DFT results

| crystal | space group | case | observed | theory | calculated bandgap energy [eV] |
|---|---|---|---|---|---|
| chalcopyrite copper aluminum diselenide | I-42d, #122 | single point on the r2SCAN geometry | band gap = 2.7 eV | HSE06 with spin-orbit coupling | 2.2 |
| MoSi2-type OsAl2 | - | - | - | PBE0 | 1.6 |
| monoclinic CuHg(SeO3)2 | P2_1/c, #14 | single point on the r2SCAN geometry | - | LC-ωPBE | 9.1 |
| defect chalcopyrite HgGa2S4 | I-4 | - | band gap = 2.84 eV (single crystal, photoelectric measurements) | r2SCAN0 | 3.6 |
| santarosaite (copper metaborate) | - | - | band gap = 4.0 eV (tetragonal, single crystal, optical absorption) | r2SCAN+U | 2.1 |
| CsGeI3 | R3m | on the r2SCAN+rVV10 structure | band gap = 1.63 eV | G0W0@PBE | 1.3 |
| tetragonal zinc manganite (ZnMn2O4) | I4_1/amd, #141 | - | band gap = 1.7 eV (spinel, p-type) | B3LYP | 3.4 |
| Li2PbGeS4 | I-42m | on the r2SCAN structure | band gap = 2.41 eV (tetragonal) | QSGW with the vertex | 3.8 |
| monoclinic calcium metavanadate (CaV2O6) | C2/m, #12 | - | - | optB86b-vdW | 2.8 |
| 2H-MoSe2 | P63/mmc | on the r2SCAN+rVV10 structure | band gap = 1.11 eV | QSGW | 1.4 |
| CoTiO3 | R-3 | - | band gap = 2.2 eV | r2SCAN0 | 4.9 |
| cubic strontium hexaboride (SrB6) | Pm-3m, #221 | single point on the r2SCAN geometry | band gap = 1.0 eV (cubic hexaboride (CaB6 type), 20 K, ARPES) | HSE06 with spin-orbit coupling | 0.4 |
| chalcopyrite silver aluminum selenide | I-42d, #122 | - | band gap = 2.7 eV (powder, diffuse reflectance) | HSE06 | 2.3 |
| In4Se3 | Pnnm | - | band gap = 0.64 eV (orthorhombic, direct) | r2SCANh | 1.0 |
| rock-salt strontium oxide | Fm-3m, #225 | - | band gap = 5.9 eV (rock-salt) | r2SCAN+D4 | 3.8 |
| scheelite-type barium molybdate | I4_1/a, #88 | single point on the r2SCAN geometry | optical gap = 4.5 eV (scheelite, powder, ball-milled 5 h at 500 rpm, crystallite size 24 nm, UV-Vis absorption) | evGW0 | 7.0 |